Calculated properties

monoclinic ordered MoS₁.₂₅Se₀.₇₅ in Pm | PBE+D3(BJ) | cell length a: 5.529 Å | length of lattice vector b: 3.196 Å | unit-cell edge length c: 12.36 Å | ρ: 5.938 g cm⁻³ | nearest-neighbor distance averaged over all atoms: 2.428 Å | lattice parameter β (conventional cell): 90.48 °
rhombohedral Gd₅Mn₂C₆ in R-3m | PBE+U | cell length a: 5.461 Å | unit-cell edge length c: 23.32 Å
tetragonal Li₃AgCl₃Br in I4mm, -2% [110] uniaxial strain | GGA-PBE | cell length a: 5.116 Å | unit-cell edge length c: 12.44 Å | ρ: 3.213 g cm⁻³ | nearest-neighbor distance averaged over all atoms: 2.508 Å | minimum first-shell coordination distance d_min of Cl: 2.400 Å | average transverse strain: 0.795 %
orthorhombic copper(II) selenide in Cmcm, ε_biax = +0.8% in the (001) plane | GGA-PBEsol | cell length a: 3.894 Å | length of lattice vector b: 7.064 Å | ρ: 6.173 g cm⁻³ | nearest-neighbor distance averaged over all atoms: 2.352 Å | minimum first-shell coordination distance d_min of Se: 2.290 Å | maximum distance from Se to its first-shell neighbors: 2.447 Å [measured: unstrained CuSe (klockmannite (α), P63/mmc): density 5.99 g/cm³]
monoclinic YLuSi₂O₇ in C2, ε_biax = -1.6% in the (001) plane | GGA-PBE | cell length a: 6.757 Å | length of lattice vector b: 8.854 Å | unit-cell edge length c: 4.856 Å | ρ: 5.042 g cm⁻³ | nearest-neighbor distance averaged over all atoms: 1.746 Å | minimum first-shell coordination distance d_min of O: 1.637 Å
orthorhombic NbMo₂WSe₈ in Pmm2 | r²SCAN+D3(BJ) | cell length a: 3.342 Å | length of lattice vector b: 12.89 Å | unit-cell edge length c: 5.792 Å | ρ: 7.324 g cm⁻³ | nearest-neighbor distance averaged over all atoms: 2.535 Å | minimum first-shell coordination distance d_min of Mo: 2.530 Å
TeO3 in R-3c | GGA-PBEsol | cell length a: 4.965 Å | unit-cell edge length c: 13.13 Å | ρ: 6.241 g cm⁻³ | nearest-neighbor distance averaged over all atoms: 1.934 Å | minimum first-shell coordination distance d_min of O: 1.934 Å | maximum distance from O to its first-shell neighbors: 1.934 Å [measured: a = 4.896, c = 13.022 Å (diffraction), density 5.08 g/cm³ (288 to 298 K)]
tetragonal RuIn₃ in P4₂/mnm | r²SCAN | cell length a: 7.030 Å | unit-cell edge length c: 7.306 Å | ρ: 8.195 g cm⁻³ | nearest-neighbor distance averaged over all atoms: 2.672 Å [measured: a = 7.003, c = 7.247 Å (diffraction)]
Cr6RuIrN2 in P4/mmm | GGA-PBE | cell length a: 3.808 Å | unit-cell edge length c: 7.619 Å | ρ: 9.518 g cm⁻³ | nearest-neighbor distance averaged over all atoms: 2.061 Å
rhombohedral CdRuPAs in R3m | GGA-PBE | cell length a: 3.848 Å | unit-cell edge length c: 20.57 Å | ρ: 6.029 g cm⁻³ | nearest-neighbor distance averaged over all atoms: 2.356 Å
hexagonal SnReS₄ in P-6m2 | PBE+D3(BJ) | cell length a: 3.414 Å | unit-cell edge length c: 11.66 Å | ρ: 6.111 g cm⁻³ | nearest-neighbor distance averaged over all atoms: 2.494 Å | minimum first-shell coordination distance d_min of Sn: 2.566 Å | maximum distance from Sn to its first-shell neighbors: 2.566 Å
mohite (dicopper tin trisulfide), ε_biax = -1% in the (001) plane | GGA-PBE | cell length a: 6.642 Å | length of lattice vector b: 11.50 Å | unit-cell edge length c: 6.776 Å | ρ: 4.651 g cm⁻³ | nearest-neighbor distance averaged over all atoms: 2.327 Å | minimum first-shell coordination distance d_min of Sn: 2.430 Å [measured: Cu2SnS3 (Cc): a = 6.66, b = 11.54, c = 6.66 Å (powder, XRD, on the paper's own axes); unstrained Cu2SnS3 (monoclinic, Cc): density 4.708 g/cm³ (X-ray density)]